First-principles data

crystal; space group; system; functional; remark; result; experiment
orthorhombic SnGe; Pmna, orthorhombic; biaxially strained by -0.5% in the (001) plane; WC; -; "average DOS within approximately ±0.2 eV of the Fermi level 0.097 states/eV per atom; strain energy 0.337 meV per atom; average in-plane normal stress (+ tensile, − compressive) -0.403 GPa"; -
trigonal InB2N2P; P3m1, trigonal; -; PBE; -; heat of formation 0.1 eV per atom; -
body-centered cubic Nb; -; -; PBE; -; mean atomic volume 18 Å³/atom; volume 18.56 Å³/atom (diffraction)
tetragonal FeO; I-4m2, tetragonal; pressurized to 1.5 GPa; LDA; -; "average DOS within approximately ±0.4 eV of the Fermi level 1.084 states/eV per atom; max. atomic spin moment m_s 2.163 μB"; FeO (Fm-3m): ordered moment 4.03 μB (for Fe, for the composition Fe₀.₉₉O, at 8 K, by neutron diffraction, on a powder)
rhombohedral MnP2FeO6; R3, rhombohedral; -; PBE; -; max. atomic spin moment m_s 4.328 μB; -
InGa2AlO6; Cm; -2% uniaxial strain along [100]; PBE; -; "largest Al–ligand distance in the first coordination shell 2.096 angstrom; average strain perpendicular to the loading direction 0.573 %"; -
cubic Li2AgCd; F-43m, cubic; -; r2SCAN; -; "average DOS within approximately ±0.2 eV of the Fermi level 0.352 states/eV per atom; average Fermi velocity 9.657 10⁵ m/s"; -
hexagonal B6N5Sb; P-6m2, hexagonal; -; LDA; -; average DOS within approximately ±0.4 eV of the Fermi level 0.091 states/eV per atom; -
CrPS4; -; 2D sheet, biaxially strained in plane by +0.5%; PBE; -; electron affinity χ 5.0 eV; -
hexagonal Tl3ClBr2; P-6m2, hexagonal; ε_biax = +2.4% in the (0001) plane, all other strains zero; PBE; -; electron effective mass 0.31 m_0; -
rocksalt CsBr; Fm-3m, cubic; -; HSE06; -; theoretical minimum direct energy gap 5.497 eV; CsBr (Pm-3m): band gap 7.3 eV
BaSrHf2O6; P4/mmm; +1% uniaxial strain along [110]; r2SCAN; -; average strain perpendicular to the loading direction -0.249 %; -
tetragonal ZnSnO2; P4mm, tetragonal; -; r2SCAN; -; theoretical band gap E_g 1.9 eV; -
trigonal GaAlN2; P3m1, trigonal; biaxially strained by -1% in the (0001) plane; PBE; doubtful: it includes the strain energy of another functional's geometry; strain energy 8.681 meV per atom; -
GaScO3; R3m; -; RPBE; -; heat of formation -2.4 eV per atom; -
rhombohedral BaHgTe2; R-3m, rhombohedral; -; PBE; -; "C11 32.23 GPa; C12 45.01 GPa; C13 26.90 GPa; C33 48.50 GPa; C44 -0.89 GPa"; -
hexagonal TaB2; P63/mmc, hexagonal; -; PBEsol; -; mean atomic volume 10 Å³/atom; TaB2 (P6/mmm): volume 8.98 Å³/atom (diffraction)
HfNbCN; P4/mmm; +1.5% biaxial strain in the (001) plane; PBEsol; -; "average DOS within approximately ±0.2 eV of the Fermi level 0.353 states/eV per atom; average Fermi velocity 8.017 10⁵ m/s; strain energy 10.90 meV per atom; average in-plane normal stress (+ tensile, − compressive) 10.21 GPa"; -
orthorhombic Sr3ZrHfTiO9; Amm2, orthorhombic; pressurized to 10 GPa; LDA; -; mean atomic volume 12 Å³/atom; -
cubic PtAgCuAl; F-43m, cubic; -; PBEsol; -; "theoretical density 11.29 g/cc; mean nearest-neighbor separation 2.659 angstrom; cell parameter a 6.140 angstrom; average Pt-site bond length (8 nearest neighbors) 2.659 angstrom"; -
orthorhombic BiSb3SeTe5; Imm2, orthorhombic; biaxially strained by +1.5% in the (001) plane; PBEsol; -; "largest Bi–ligand distance in the first coordination shell 3.170 angstrom; lattice strain perpendicular to the (001) planes -1.522 %"; -
rhombohedral Sc2FeAl3; R-3m, rhombohedral; -; LDA (VWN); -; theoretical band gap E_g 0.0 eV; -
Ti2Ta2Ru5Ni; P4mm; -3.6% uniaxial strain along [100], other dimensions held; PBEsol; -; "average DOS within approximately ±0.2 eV of the Fermi level 0.737 states/eV per atom; DOS spin polarization near E_F -13.14 %; max. atomic spin moment m_s 0.265 μB; strain energy 24.40 meV per atom; axial stress under uniaxial loading (tensile positive) -15.35 GPa"; -
AuBiIn; F-43m; -; PET-OMAD-S (machine-learned potential); -; heat of formation -0.1 eV per atom; -